Benchmark for Er2Au5F21 (P-1)

### Volume
| source | value | notes |
|---|---|---|
| DFT-r2SCAN | 14.67 Å³/atom | calculated |
| lab | 15.01 Å³/atom | diffraction |